First-principles data

Compound & Space group & System & Functional & Remark & Result & experimental value \\
\hline
hexagonal Na$_2$O$_2$ & P$\bar{6}$2m & at the r2SCAN geometry & RPA & - & cohesive energy 3.04 eV per atom & - \\
Ag8GeS6 & Pna21 & - & SCAN & it relaxed far from the starting structure & lattice constant a 15.137 Å; lattice constant b 7.482 Å; lattice constant c 10.572 Å & a = 15.147, b = 7.469, c = 10.584 Å (powder X-ray diffraction, on the paper's own axes) \\
HoAu3 & Pmmn & - & HSEsol & - & energy of formation -0.75 eV per atom & - \\
orthorhombic Cs$_2$HgCl$_4$ & Pnma & - & vdW-DF-cx & - & lattice constant a 9.882 Å; lattice constant b 7.483 Å; lattice constant c 13.325 Å & a = 9.814, b = 7.602, c = 13.42 Å (295 K, diffraction, on the paper's own axes) \\
tetragonal U$_3$Si & - & - & PBE+D3 & - & spin moment of U 0.00 μB & - \\
monoclinic GaBr$_3$ & P2$_1$/c & - & DFT (LDA) & - & theoretical band gap 2.89 eV & - \\
NaCl-type ThS & - & - & optB88-vdW & - & energy of formation -1.95 eV per atom & formation enthalpy -94.5 kcal/mol (single crystal, 298 K) \\
B1 LaN & - & - & LAK & - & longitudinal speed of sound 5.73 km/s; transverse speed of sound 3.23 km/s; Debye temperature 399 K & Debye temperature 300 K (B1, calorimetric, computed per mole of metal atoms, not per mole of all atoms, low-temperature specific heat) \\
cubic Laves phase ScNi$_2$ & - & - & rev-vdW-DF2 & - & energy of formation -0.56 eV per atom & formation enthalpy -0.4457 eV/atom (powder, direct synthesis calorimetry) \\
lacunar spinel GaV$_4$S$_8$ & F$\bar{4}$3m & - & DFT-PBEsol & - & volume 16.6 Å³ per atom & volume 17.34 Å³/atom (diffraction) \\
orthorhombic Re$_2$O$_7$ & P2$_1$2$_1$2$_1$ & - & HSE06, corrected for spin-orbit coupling & it relaxed far from the starting structure & theoretical band gap 4.23 eV & - \\
ferroelectric LiNbO$_3$ & R3c & - & B3LYP & of the electrons alone, at long wavelengths & refractive index 2.13; birefringence 0.0671 & refractive index 2.2 (at 1550 nm), size of the birefringence 0.09 (single crystal, at 589 nm) \\
rutile ZnF$_2$ & - & - & PET-MAD, Reuss's bound at 300 K, on a structure that the potential relaxed and DFT didn't & - & bulk modulus 107 GPa & bulk modulus 105 GPa \\
ferroelectric NaNO$_2$ & - & - & optB88-vdW, Reuss's bound, as under hydrostatic pressure & - & bulk modulus 28 GPa & bulk modulus 21.9 GPa (single crystal, X-ray diffraction in a diamond anvil cell) \\
Ba3Er2P4S16 & Pbcn & on the r2SCAN structure & DD-r2SCANH & 4f levels left out & theoretical band gap 4.10 eV & - \\
rock salt NbC & Fm$\bar{3}$m & - & rVV10 & - & isotropic shear modulus 194 GPa; isotropic Young's modulus 475 GPa; isotropic Poisson's ratio 0.224; elastic constant C11 625 GPa; elastic constant C12 118 GPa; elastic constant C13 118 GPa & shear modulus 188 GPa (B1, 300 K), Young's modulus 580 GPa, Poisson's ratio 0.22 (experiment of Brown et al. 1966), C11 620 GPa (rock salt, single crystal), C12 200 GPa (rock salt, single crystal) \\